Calculated properties

Q: What does r²SCAN give for Mn2CoAl3 (C2/m)?
A: The compression modulus is 120 GPa.

Task: estimate the r²SCAN result for MgReN3 (Cc).
Answer: magnetic moment per atom 0.0 μB per atom

Q: What does r2SCAN+rVV10 give for ScSb3Te6 (C2/c)?
A: The volume per atom is 33 Å³ per atom.

Q: What does r²SCAN give for niobium dioxide (P2_1/c) (NSP calculation)?
A: The volume per atom is 12 Å³ per atom.
In the lab, NbO2 (I41/a) shows a volume of 11.68 Å³/atom (diffraction).

Q: What does r2SCAN+U give for manganese(II) oxide (Pa-3)?
A: The density is 4.89 g cm⁻³ and the energy above the convex hull of competing phases is 101 meV/atom.
When MnO (Fm-3m) is measured, the density is 5.46 g/cm³ (298 K).

Q: What does r²SCAN give for the (11-24) surface plane of colquiriite-type LiCaFeF6?
A: The specific surface energy is 0.6 J m⁻².

Task: estimate the r²SCAN result for Hf2V3MnH2 (C2/m).
Answer: volume per atom 13 Å³ per atom

Q: What does r²SCAN give for CoPd2Au2 (I4/mmm) (remark: the magnetic order is undecided)?
A: The largest atom-resolved magnetic moment is 2.30 μB, the saturation magnetisation μ_0M_s is 0.00 T, the absolute value of the spin polarization at EF is 0.00 % and the energy change from FM to the most stable non-FM ordering is -3 meV per magnetic atom.

Task: estimate the r2SCAN+rVV10 result for Cu2Sn2O5 (P1).
Answer: volume per atom 12 Å³ per atom

Q: What does r²SCAN give for Sc3Ag (Imma)?
A: The formation energy from the elements is -0.1 eV atom⁻¹.

Q: What does r²SCAN give for the (10-13) surface plane of Y2BiSe (P6_3/mmc)?
A: The specific surface energy is 0.8 J m⁻².

Task: estimate the r2SCAN+U result for zinc metavanadate (P-3).
Answer: density 4.74 g cm⁻³
Measurements on ZnV2O6 (C2) find a density of 4350 kg/m³, or 4.35 g/cm³.

Task: estimate the r²SCAN result for Cs4LiInSn3 (P-1).
Answer: volume per atom 45 Å³ per atom

Task: estimate the r²SCAN result for Mn4CoIr (P4/mmm).
Answer: magnetic moment per atom 0.1 μB per atom

Q: What does r²SCAN give for LiCaP (P63mc)?
A: The density is 2.28 g cm⁻³, the energy above the convex hull of competing phases is 19 meV/atom and the E_coh per atom is 3.54 eV atom⁻¹.

Q: What does r2SCAN+rVV10 give for ZnBe2Te3 (Cc)?
A: The density is 5.34 g cm⁻³, the energy above the convex hull of competing phases is 9 meV/atom and the E_coh per atom is 3.30 eV atom⁻¹.